{"formula": "Sc3Ni4Zn2", "sg": "C2/m", "case": "on the lattice of Sc3Pd4Zn2", "xc": "DFT-r2SCAN", "calculated bandgap [eV]": 0.00}
{"formula": "EuOBr", "sg": "P4/nmm", "case": "ε_[001] = +2.4%, uniaxial", "xc": "HSE06+D3(BJ)", "remark": "doubtful", "calculated bandgap [eV]": 2.25}
{"formula": "Cd5MgSe4Te2", "sg": "P3m1", "case": "ε_[11-20] = +0.8%, uniaxial", "xc": "DFT-HSE06", "calculated bandgap [eV]": 1.05}
{"formula": "RuP4", "sg": "C2221", "experimental value": "RuP4 (r, CdP4 type, P21/c): band gap = 0.38 eV (powder, 300 to 500 K, thermal gap, twice the resistivity activation energy, resistivity vs temperature)", "xc": "DFT-r2SCAN", "calculated bandgap [eV]": 0.95}
{"formula": "C3H9ClGe", "sg": "P21/m", "xc": "DFT (LDA)", "calculated bandgap [eV]": 5.28}
{"formula": "Ta2CoIrSi2", "sg": "P-4m2", "xc": "DFT (LDA)", "calculated bandgap [eV]": 0.86}
{"formula": "L12 Ni3Ge", "sg": "Pm-3m", "xc": "DFT-HSE06", "calculated bandgap [eV]": 0.00}
{"formula": "RbMgCrCl6", "sg": "P312", "case": "spins alternating (10-10) planes", "xc": "B3LYP", "calculated bandgap [eV]": 4.51}
{"formula": "Mg2GeO4", "sg": "Cmc21", "experimental value": "Mg2GeO4 (spinel, Fd-3m): optical gap = 5.1 eV (film, spectroscopic ellipsometry)", "xc": "DFT-r2SCAN", "calculated bandgap [eV]": 4.20}
{"formula": "AuInS2", "sg": "P42/m", "xc": "DFT-HSE06", "calculated bandgap [eV]": 3.77}
{"formula": "RhTeCl", "sg": "C2/m", "case": "[001], [010] shear strain component = +2.4%", "experimental value": "unstrained RhTeCl (C2/m): band gap = 0.7 eV (295 K, transmission EELS excitation onset)", "xc": "HLE17", "calculated bandgap [eV]": 1.09}
{"formula": "VIrCoNi", "sg": "Pmmm", "xc": "DFT-r2SCAN", "remark": "doubtful", "calculated bandgap [eV]": 0.00}
{"formula": "Pt2Si", "sg": "Fm-3m", "xc": "DFT-HSE06", "calculated bandgap [eV]": 0.00}
{"formula": "ordered HfZrCSe0.5S0.5", "sg": "P-6m2", "case": "P-6m2 ordered phase, 37% dissimilar pairs", "xc": "DFT-HSE06", "calculated bandgap [eV]": 0.00}
{"formula": "MgPbZn2Te4", "sg": "Amm2", "xc": "DFT-PBEsol", "calculated bandgap [eV]": 0.22}
{"formula": "ZrCdAl2", "sg": "P4/mmm", "case": "with the lattice vectors of ZrGaAl2", "xc": "HSEsol+SOC", "calculated bandgap [eV]": 0.00}
{"formula": "chalcopyrite MgSiP2", "case": "ε_[110] = -1.5%, uniaxial", "experimental value": "unstrained MgSiP2 (chalcopyrite, I-42d): band gap = 2.34 eV (UV-vis-NIR transmittance)", "xc": "DFT-HSE06", "calculated bandgap [eV]": 2.07}
{"formula": "CuGa2Te4", "sg": "Ama2", "xc": "DFT-HSE06", "calculated bandgap [eV]": 0.00}
{"formula": "In5N2P2Sb", "sg": "R3m", "case": "at 1 GPa", "xc": "DFT-r2SCAN", "calculated bandgap [eV]": 0.00}
{"formula": "CsNa2Bi", "sg": "Pmmn", "xc": "DFT-HSE06", "remark": "doubtful", "calculated bandgap [eV]": 0.46}
{"formula": "ordered SrZn2Sn0.25Ge0.25Si1.5", "sg": "I-42m", "case": "at 5 GPa", "xc": "DFT-r2SCAN", "calculated bandgap [eV]": 0.00}
{"formula": "C20H17N3O3", "sg": "P1", "case": "at 1.5 GPa", "xc": "HSE06+D3(BJ)", "remark": "doubtful: the cell isn't fully relaxed", "calculated bandgap [eV]": 4.14}
{"formula": "K3Ag2AuAs2", "sg": "P21/m", "xc": "DFT-HSE06", "calculated bandgap [eV]": 1.68}
{"formula": "tetragonal beta-Bi2O3", "case": "biaxially strained by -0.5% in the (001) plane", "experimental value": "unstrained Bi2O3 (β, P-421c): band gap = 2.58 eV (indirect)", "xc": "DFT-r2SCAN", "calculated bandgap [eV]": 2.02}
{"formula": "ordered BeCl1.5I0.5", "sg": "Cm", "xc": "HSE06+D3", "calculated bandgap [eV]": 6.56}
{"formula": "CuFeO2", "sg": "C2/m", "experimental value": "CuFeO2 (delafossite, R-3m): band gap = 1.5 eV (indirect, approximate)", "xc": "LDA+U", "calculated bandgap [eV]": 1.02}
{"formula": "Sr4CaZn", "sg": "P4/mmm", "xc": "HSEsol", "calculated bandgap [eV]": 0.00}
{"formula": "CuAu-type CuInS2", "case": "biaxially strained by +1.6% in the (001) plane", "experimental value": "unstrained CuInS2 (chalcopyrite, I-42d): band gap = 1.53 eV (300 K)", "xc": "DFT (LDA)", "calculated bandgap [eV]": 0.00}
{"formula": "BaYCu2Sn2", "sg": "P-3m1", "xc": "HSE12s", "calculated bandgap [eV]": 0.00}
{"formula": "CuNbO3", "sg": "P21/c", "case": "biaxially strained by -2% in the (001) plane", "experimental value": "unstrained CuNbO3 (C2/m): band gap = 2.0 eV (approximate value)", "xc": "HSE12s", "calculated bandgap [eV]": 1.95}
{"formula": "Cr4CP3", "sg": "C2", "case": "at 4 GPa", "xc": "DFT-PBEsol", "calculated bandgap [eV]": 0.00}
{"formula": "Mn2PtCu8", "sg": "C2/m", "xc": "DFT-r2SCAN", "remark": "not the ground state", "calculated bandgap [eV]": 0.00}